DFT results

Within HSE06, TaMnIrAl (space group F-43m) (-0.75% [111] uniaxial strain) is found to have a calculated electronic band gap of 0.89 eV.

ZrMoS3Te (space group P3m1) (at 4 GPa) was studied in HSEsol, where its calculated electronic band gap equals 0.00 eV.

Within PBEsol, wurtzite BeO (space group P6_3mc) (+1.2% [1-100] uniaxial strain) is found to have a calculated electronic band gap of 7.43 eV. Experimentally, unstrained BeO (wurtzite, P63mc) has a band gap of 10.6 eV.

Within HSE12s, Pt3Ag2Cu (space group P-3m1) (-2% [11-20] uniaxial strain) is found to have a calculated electronic band gap of 0.00 eV.

Within vdW-DF-C09, NaAg4Br5 (space group I4/mmm) ((001)-plane biaxial strain: +0.8%) is found to have a calculated electronic band gap of 0.98 eV.

Within TPSS, Sc2Co3Al (space group R-3m) is found to have a calculated electronic band gap of 0.00 eV.

Within WC, BeZn2S3 (space group Imm2) is found to have a calculated electronic band gap of 2.85 eV.

TlCdInBr6 (space group P312) was studied in HSE06, where its calculated electronic band gap equals 3.46 eV.